Computed values

When anatase TiO2 (I41/amd) (-2% uniaxial strain along [001]) is calculated with PET-OMAD-S (machine-learned potential) (remark: without LO-TO splitting), the highest zone-center phonon is 603 cm-1. Experimentally, unstrained TiO2 (anatase, I41/amd) has a highest zone-centre phonon of 639 cm⁻¹ (powder, Raman).
When cubic PdMg (No. 221) (on the lattice of MgAg) is calculated with DFT (PBEsol) (remark: without LO-TO splitting), the highest zone-center phonon is 190 cm-1.
We ran PET-OMAD-S (machine-learned potential) on PtPdCd2 (C2/m) (remark: without LO-TO splitting) and found that its highest zone-center phonon is 203 cm-1.
We ran r2SCAN+D3(BJ) on NaCl-type sodium iodide (remark: without LO-TO splitting) and found that its highest zone-center phonon is 127 cm-1. In the lab, NaI (Fm-3m) shows a highest zone-centre phonon of 115 cm⁻¹ (film, far-infrared transmission).
When AuTlTe2 (I-4m2) is calculated with r2SCAN meta-GGA (remark: without LO-TO splitting), the highest zone-center phonon is 129 cm-1.
When orthorhombic HfP2S6 (No. 43) is calculated with MACE-MPA-0 (machine-learned potential) (remark: without LO-TO splitting), the highest zone-center phonon is 593 cm-1.
We ran DFT (PBEsol) on rhombohedral antimony (-1.5% biaxial strain in the (0001) plane, other dimensions held) (remark: without LO-TO splitting) and found that its highest zone-center phonon is 136 cm-1. As measured, unstrained Sb (A7 (Sb-I), R-3m) has a highest zone-centre phonon of 149.8 cm⁻¹ (300 K, Raman spectroscopy).
When trigonal ZnHgSe2 (No. 156) (+4.5% shear strain between [11-20] and [1-100]) is calculated with Stillinger-Weber (force field) (remark: without LO-TO splitting), the highest zone-center phonon is 318 cm-1.
We ran r2SCAN meta-GGA on trigonal AlGaP2 (No. 156) (+1.6% uniaxial strain along [0001], other dimensions held) (remark: without LO-TO splitting) and found that its highest zone-center phonon is 434 cm-1.
We ran DFT-LDA on tetragonal PbSiGe2 (No. 115) (remark: without LO-TO splitting) and found that its highest zone-center phonon is 366 cm-1.
When B20 CoSi (P213) (-0.5% biaxial strain in the (001) plane) is calculated with PET-OMat-S (machine-learned potential) (remark: without LO-TO splitting), the highest zone-center phonon is 433 cm-1. Experiment gives unstrained CoSi (P213) a highest zone-centre phonon of 420 cm⁻¹ (single crystal, infrared reflectivity).
We ran EAM (force field) on tetragonal Al2NiCo (No. 123) (at 1.5 GPa) (remark: without LO-TO splitting) and found that its highest zone-center phonon is 368 cm-1.